Calculated properties

Al2Ca4Si2O11 (space group C2/c) was studied in r2SCAN+rVV10, where its net magnetic moment equals 0.0 μB per atom.

cubic antiperovskite BiCa3N was studied in Boltzmann equation in r2SCAN, where its share of the lattice thermal conductivity that is tunnelling between modes at 300 K by the Boltzmann equation in r2SCAN equals 5.35 %, its ratio of the best direction's lattice thermal conductivity to the worst's at 300 K by the Boltzmann equation in r2SCAN equals 1.00, its lattice thermal conductivity in its worst direction at 300 K by the Boltzmann equation in r2SCAN equals 5.12 W/(m K), its mean width of the phonons, as a share of their frequency, at 300 K by the Boltzmann equation in r2SCAN equals 2.07 % and its mean lattice thermal conductivity at 300 K by the Boltzmann equation in r2SCAN equals 5.12 W/(m K).

Within HSE06, CdTi(BO3)2 (space group R-3) is found to have a calculated band gap of 4.5 eV.

Within r2SCAN+rVV10, orthorhombic barium orthosilicate is found to have a shear modulus of 42 GPa and a Young's modulus of 108 GPa.

MoNiB2 (space group Pnma) was studied in r2SCAN, for the best-conducting or the mean polarisation (remark: above a zero of ε1 at 0.54 eV that is too damped to count), where its energy of the lowest plasmon for the best-conducting or the mean polarisation equals 23.90 eV.

Measurements on LaBS3 (Pna21) find a band gap of 2.9 eV (powder, diffuse reflectance). Within HSE06, LaBS3 (space group Pna2_1) is found to have a calculated band gap of 3.5 eV.

ordered Zr0.25Ti0.75N (space group R-3m) was studied in anisotropic Eliashberg theory in r2SCAN, where its superconducting temperature by anisotropic Eliashberg theory in r2SCAN equals 12.3 K.

Ru3Ge7 (space group Im-3m) was studied in r²SCAN, where its density equals 8.25 g/cm³, its energy above competing phases equals 88 meV/atom, its cohesive energy equals 4.76 eV/atom and its states at Fermi level equals 0.42 per eV per atom.

Within r2SCAN+rVV10, NdMo6Te4Se4 (space group R3) (no spin) is found to have a density of 7.43 g/cm³ and a states at Fermi level of 0.606 per eV per atom.

Within linear response in PBEsol, BeCu4Nd (space group P-6m2) is found to have an electron-phonon coupling λ of 0.56.

ZrY (space group Pbcm) was studied in PBEsol, where its bulk modulus equals 53 GPa.

Within r2SCAN, with independent particles, CuNiYSi2 (space group I-4m2) is found to have a film's extinction coefficient k at 365 nm of 2.35 and a film's refractive index n at 365 nm of 2.64.

Within r²SCAN, Zr2MgN3 (space group Pnma) is found to have a contrast of the reflectance between polarisations at 633 nm of 55 points, a mean ε2 of the transitions between bands from 800 to 2500 nm of 7.9, a mean absorption of a small sphere in water from 700 to 1350 nm of 18.7 μm² per μm³ and a mean absorption of a small sphere in water from 400 to 700 nm of 20.1 μm² per μm³.

Within r2SCAN+rVV10, Cu2LiO2 (space group Pnma) is found to have a volume of 10 Å³ per atom.

MoLu2Ba3O9 (space group P-3m1) was studied in r²SCAN, where its electronic permittivity by r2SCAN equals 4.73.

AlFe3Er2 (space group R-3m) was studied in r²SCAN (remark: 4f moments left out), where its net magnetic moment equals 0.0 μB per atom.

Ni12Mn3Nb (space group P4/mmm) was studied in r²SCAN, where its shear modulus equals 97 GPa and its Young's modulus equals 249 GPa.

AlAu3Pd4 (space group I4/mmm) was studied in r²SCAN, where its net magnetic moment equals 0.0 μB per atom.

The (101) surface of La2Pd3Si (space group Pmm2) was studied in r²SCAN, where its surface energy equals 1.1 J/m².

rock-salt HoSe (space group Fm-3m) was studied in r²SCAN, where its bulk modulus equals 91 GPa.

Pr4IrAl (space group F-43m) was studied in r2SCAN, with independent particles, where its film's extinction coefficient k at 193 nm equals 2.05, its film's refractive index n at 193 nm equals 0.85 and its thickness for an optical density of 3 at 193 nm equals 56 nm.

Within r²SCAN, WInO4 (space group P2/c) (remark: the magnetic order is undecided) is found to have a net magnetic moment of 0.0 μB per atom.

Ga5Sb3S3 (space group Pmm2) was studied in r2SCAN+rVV10, where its calculated band gap equals 0.3 eV.

The (001) face of Ti2ZrO (space group Cmmm) was studied in r²SCAN, where its surface energy equals 2.4 J/m².

Within an index that was given by hand, Ti5Sr4Si4O22 (space group C2/m) (gap: HSE06, wavelength: 633, pitch: 285, height: 316) (remark: with an index that was given by hand) is found to have an efficiency of a flat lens's zone at 633 nm of 28 %, a film's refractive index n at 633 nm of 2.05 and a film's extinction coefficient k at 633 nm of 0.00.

MnV2Ti (space group Immm) was studied in r²SCAN, where its ratio of the second-greatest to the greatest of the three principal plasma energies equals 0.82, its share of sunlight that a flat surface absorbs equals 38 %, its transmittance of daylight through a film 200 nm thick equals 0.00 %, its plasmonic quality −ε1/ε2 at 555 nm equals 0.00, its reflectance at 555 nm equals 59 % and its contrast of the reflectance between polarisations at 555 nm equals 4 points.

dimolybdenum carbide (space group P-31m) was studied in r²SCAN, where its mean ε2 of the transitions between bands from 800 to 2500 nm equals 48.2, its mean absorption of a small sphere in water from 700 to 1350 nm equals 4.7 μm² per μm³ and its mean absorption of a small sphere in water from 400 to 700 nm equals 10.9 μm² per μm³.

Zn5In2Te8 (space group I-4m2) was studied in r2SCAN+rVV10, where its shear modulus equals 21 GPa and its Young's modulus equals 54 GPa.

NbTi2C (space group C2/m) was studied in r²SCAN, where its bulk modulus equals 158 GPa.

The (112) surface of Ac3Zn2Si4 (space group C2/m) was studied in r2SCAN+rVV10, where its surface energy equals 1.1 J/m².

KAlTe2 (space group I4/mcm) was studied in TASK, where its calculated excess of the least direct gap over the band gap in TASK equals 0.06 eV.

Within r2SCAN+D4, TiTeS (space group P3m1) is found to have a formation energy of -1.2 eV per atom.